{"compound": "Co-Ni-Pt compound CoNi2Pt", "space_group": "P2/m", "method": "optB88-vdW", "calculated Eg [eV]": 0.00}
{"compound": "manganese bromide (MnBr2)", "space_group": "C2/m", "experiment": "MnBr2 (P-3m1): band gap 5.1 eV (film, 2 layers, 1.7 K, scanning tunnelling spectroscopy)", "method": "MS2", "calculated Eg [eV]": 2.57}
{"compound": "Pb2SnS2Se", "space_group": "I4mm", "method": "WC", "calculated Eg [eV]": 0.00}
{"compound": "Rb2Sn2Cl3I3", "space_group": "Pmmm", "system": "at 2 GPa", "method": "PBE", "calculated Eg [eV]": 0.00}
{"compound": "lutetium yttrium tantalum oxide (LuYTa2O8)", "space_group": "C2", "method": "PBE", "calculated Eg [eV]": 4.13}
{"compound": "KBiZr2O6", "space_group": "C2/m", "system": "+1.5% biaxial strain in the (010) plane", "method": "HSE06@PBE", "calculated Eg [eV]": 3.99}
{"compound": "tetragonal perovskite BaTiO3", "system": "+1.8% shear, axes [110] and [001]", "experiment": "unstrained BaTiO3 (P4mm): band gap 3.2 eV", "method": "GW (G0W0 from PBE)", "remark": "doubtful: the cells may differ in a second way, such as a distortion that only some of them made, so their differences needn't come from the stated change", "calculated Eg [eV]": 3.69}
{"compound": "tantalum oxide (Ta2O5)", "space_group": "Cmmm", "system": "(100) biaxial strain, ε = +1%", "experiment": "unstrained Ta2O5 (phase not stated): band gap 3.85 eV (crystalline)", "method": "PBE", "calculated Eg [eV]": 2.24}
{"compound": "SrZnAsI", "space_group": "Pmm2", "method": "HSE06@PBE", "calculated Eg [eV]": 1.58}
{"compound": "LaHO2", "space_group": "P21/m", "system": "(001) biaxial strain, ε = -4.5%", "method": "TPSS", "calculated Eg [eV]": 4.23}
{"compound": "LaTe3", "system": "sheet, +1% biaxial strain in its plane", "method": "PBE", "calculated Eg [eV]": 0.00}
{"compound": "AgGaSeTe", "space_group": "P4mm", "system": "cell parameters taken from NaGaSeTe", "method": "LDA", "calculated Eg [eV]": 0.00}
{"compound": "cubic PbZrO3", "space_group": "Pm-3m", "method": "LDA", "calculated Eg [eV]": 2.37}
{"compound": "yttrium scandium indium nitride (Y2ScInN4)", "space_group": "Cm", "system": "(001) biaxial strain, ε = -1%", "method": "PBE0+D3(BJ)-ATM", "calculated Eg [eV]": 2.72}
{"compound": "cubic AlAs", "experiment": "band gap 2.2 eV (zinc blende, 300 K)", "method": "PBEsol", "calculated Eg [eV]": 1.39}
{"compound": "chlorargyrite (AgCl)", "system": "+3% axial strain along [001] at fixed cross-section", "experiment": "unstrained AgCl (rock-salt, Fm-3m): band gap 3.2 eV (300 K, indirect)", "method": "PBE", "calculated Eg [eV]": 0.83}
{"compound": "MgCNi3", "space_group": "Pm-3m", "system": "-2.4% (001) biaxial strain, out-of-plane dimension fixed", "experiment": "unstrained MgCNi3 (Pm-3m): band gap 0 eV (a metal, no gap)", "method": "SCAN", "calculated Eg [eV]": 0.00}
{"compound": "yttrium scandium indium nitride (YScInN3)", "space_group": "P3m1", "method": "LDA", "calculated Eg [eV]": 1.10}
{"compound": "RbFeCl3", "space_group": "P63/mmc", "system": "+2% biaxial strain in the (0001) plane, other dimensions held", "method": "PBEsol", "calculated Eg [eV]": 0.00}
{"compound": "SnGe2Si3N8", "space_group": "Pm", "system": "+2.4% biaxial strain in the (001) plane, other dimensions held", "method": "HSE06@PBE", "calculated Eg [eV]": 3.61}
{"compound": "silver cadmium aluminum sulfide (AgCd2AlS4)", "space_group": "Pmn21", "method": "GLLB-SC", "calculated Eg [eV]": 3.01}
{"compound": "indium gallium aluminum phosphide (InGaAl2P4)", "space_group": "P-4m2", "method": "LDA", "calculated Eg [eV]": 1.46}
{"compound": "Ta2W2CN3", "space_group": "Imm2", "system": "ε_[100] = +2.4%, uniaxial", "method": "r2SCAN", "calculated Eg [eV]": 0.00}
{"compound": "lithium indium tin oxide (LiInSnO4)", "space_group": "Pmc21", "method": "PBEsol", "calculated Eg [eV]": 1.93}
{"compound": "BaZrO2F2", "space_group": "R3m", "method": "HSE06@PBE", "calculated Eg [eV]": 6.10}
{"compound": "platinum palladium silicide (PtPdSi2)", "space_group": "P21/m", "system": "-3% (001) biaxial strain, out-of-plane dimension fixed", "method": "r2SCAN+rVV10", "calculated Eg [eV]": 0.00}
{"compound": "PbTiO2S", "space_group": "P4mm", "method": "MS2", "calculated Eg [eV]": 1.08}
{"compound": "tin silicide (SnSi5)", "space_group": "P21/m", "system": "(001) biaxial strain, ε = -1%", "method": "LDA", "calculated Eg [eV]": 0.00}
{"compound": "Sr2ZrTiO6", "space_group": "I4/m", "system": "-1.5% uniaxial strain along [110]", "method": "HSE06", "calculated Eg [eV]": 4.17}
{"compound": "CaMg2PBi", "space_group": "P3m1", "system": "+3.6% (11-20) biaxial strain, out-of-plane dimension fixed", "method": "GW (G0W0 from LDA)", "calculated Eg [eV]": 0.61}
{"compound": "monoclinic NaOH", "system": "(010) biaxial strain, ε = +1.5%", "method": "PBEsol", "calculated Eg [eV]": 2.86}
{"compound": "Hg3Se2Te", "space_group": "P-3m1", "method": "MS2", "calculated Eg [eV]": 0.00}